Simulation summary

With r²SCAN, we obtain for Mn3SbTe2 (space group Cmcm, No. 63) a net magnetic moment of 0.00 μB per atom.
Calculations on WBaSiN4 (space group I-4, No. 82) with PBE yield a net magnetic moment of 0.00 μB per atom.
Calculations on MnLiF4 (space group C2/c, No. 15) with r²SCAN+U+rVV10 yield a net magnetic moment of 0.00 μB per atom.
With r²SCAN, we obtain for BaAg3P2O8 (space group C2/m, No. 12) a largest atomic moment of 0.41 μB, a magnetisation of 0.00 T and a lead of parallel spins over the best other order of -30 meV per magnetic atom.
With r²SCAN, we obtain for TiVGaC (space group P-3m1) a volume of 12.7 Å³ per atom.
Calculations on zeta-Mn2N (space group Pbcn) with r²SCAN yield a density of 6.12 g/cm³, an energy above competing phases of 49 meV/atom and a states at Fermi level of 0.38 per eV per atom. In the lab, Mn2N (phase not stated) shows a density of 6.51 g/cm³ (X-ray).
Calculations on LiLa2SbO6 (space group P21/c) with r²SCANh yield a theoretical band gap of 5.97 eV.
With PBE, we obtain for V3N2 (space group I4/mmm, No. 139) a density of 6.02 g/cm³, an energy above competing phases of 154 meV/atom, a cohesive energy of 6.24 eV/atom and a states at Fermi level of 0.72 per eV per atom.
With r²SCAN+rVV10, we obtain for Cs3AsBr3Cl3 (space group R3c, No. 161) a density of 3.46 g/cm³ and a cohesive energy of 2.98 eV/atom.
Calculations on NiLi2Cl6 (space group P-31m, No. 162) with r²SCAN+rVV10 yield a formation energy of -1.19 eV per atom.
With HSE06, we obtain for LiNbO3-type zinc metatitanate (space group R3c, No. 161) a theoretical band gap of 4.57 eV. In experiments on ZnTiO3 (R-3), the band gap is 3.1 eV.
Calculations on FeCrP2 (space group Pmn21, No. 31) with r²SCAN yield a volume of 12.3 Å³ per atom.
Calculations on 1T-zirconium disulfide (space group P-3m1, No. 164) with PBE yield a density of 3.24 g/cm³ and a cohesive energy of 5.67 eV/atom. Experiment gives it a density of 3.81 g/cm³ and a cohesive energy of 5.98 eV per atom (heats of formation).
Calculations on CrZn3S4 (space group I222, No. 23) with r²SCAN+rVV10 yield a density of 3.99 g/cm³ and a cohesive energy of 3.48 eV/atom.
Calculations on W3Ti3P2 (space group Fmm2, No. 42) with PBE yield a volume of 14.9 Å³ per atom.
With PBEsol+DMFT at 600 K, we obtain for TiLiP2Se6 (space group C2, No. 5) (double counting: following, kelvin: 600) a magnetic ions' share of the states at the poorer edge of that gap of 0.0 %.
Calculations on Ga4Ti2Sc (space group I4/mmm, No. 139) with PBE yield a net magnetic moment of 0.00 μB per atom.
Calculations on TcLi2I6 (space group C2/m, No. 12) (transition: Néel) with PBE force theorem yield a Curie-Weiss temperature by the force theorem of -106 K, a magnon bandwidth by the force theorem of 19 meV and a magnon speed by the force theorem of 14.3 km/s.
Calculations on InNi2OF5 (space group I41md, No. 109) with r²SCAN+U yield a largest altermagnetic splitting of 0.46 eV, a mean altermagnetic splitting of 0.110 eV and a lead of the best altermagnetic order over the best other of 1.7 meV per magnetic atom.
With r²SCAN, we obtain for Zr3Ba2Ra3O11 (space group P4/mmm, No. 123) a volume of 16.9 Å³ per atom.
Calculations on PbNa2I4 (space group Cmmm, No. 65) with HSE06 yield a theoretical least direct gap of 3.74 eV.
With DD-r²SCANH with spin-orbit coupling, we obtain for hexagonal yttrium oxysulfide a theoretical band gap of 4.84 eV. Measurements on it find a band gap of 4.6 eV.
Calculations on Li5PS (space group P63/mmc, No. 194) with r²SCAN+rVV10 yield a net magnetic moment of 0.00 μB per atom.
Calculations on CuAgRb2F6 (space group P4/mmm, No. 123) with r²SCAN yield a density of 4.99 g/cm³, an energy above competing phases of 12 meV/atom, a cohesive energy of 3.59 eV/atom and a states at Fermi level of 0.10 per eV per atom.